Calculated properties

Task: estimate the r2SCAN+rVV10 result for PbBr₂ (lead bromide) in P6̄2m.
Answer: net spin moment 0.00 μB/atom

Q: What does r2SCAN meta-GGA give for Li2AgSb in F-43m?
A: The volume per atom is 18.1 A^3/atom.
As measured, it has a volume of 17.83 Å³/atom (diffraction).